DFT results

| formula | space group | case | measured | functional | remark | top zone-centre optical mode [cm⁻¹] |
|---|---|---|---|---|---|---|
| tetragonal BaZnGa₃ | I4mm | - | - | r2SCAN meta-GGA | without LO-TO splitting | 177 |
| Ta3Pb | P4/mmm | - | - | PET-OMAD-S (machine-learned potential) | without LO-TO splitting | 179 |
| open-framework elemental silicon (Si24) | - | uniaxial strain ∥ [010]: -0.8% | unstrained Si (diamond cubic, Fd-3m): highest zone-centre phonon 520 cm⁻¹ (single crystal, micro-Raman) | DFT-LDA | without LO-TO splitting | 540 |
| HfZrO4 | I41/a | - | - | DFT (PBEsol) | without LO-TO splitting | 694 |
| PbCdSn2Se4 | Pmmm | +3.38% shear strain between [100] and [010] | - | DFT (PBEsol) | without LO-TO splitting | 145 |
| Hf5Zn | P-62m | - | - | r2SCAN meta-GGA | without LO-TO splitting | 157 |
| trigonal Pt₅S₃Se₅Te₂ | P3m1 | (0001) plane strained biaxially by -1% | - | r²SCAN+D3(BJ) | without LO-TO splitting | 316 |
| rhombohedral Nb₂Ru₃Sn₂ | R3m | - | - | r2SCAN meta-GGA | without LO-TO splitting | 236 |
| Ge3Bi2SeTe5 | R3m | - | - | rVV10 | without LO-TO splitting | 180 |
| tetragonal indium orthotantalate (InTaO₄) | I4₁/a | cell parameters taken from BiTaO₄ | unstrained InTaO4 (P2/c): highest zone-centre phonon 829 cm⁻¹ (powder, Raman scattering) | HISS | without LO-TO splitting | 773 |
| K2InBr5 | C2 | - | - | DFT (PBEsol) | without LO-TO splitting | 211 |
| CsNa2ScP2O8 | P-3m1 | - | - | HSE06 hybrid DFT | without LO-TO splitting | 1188 |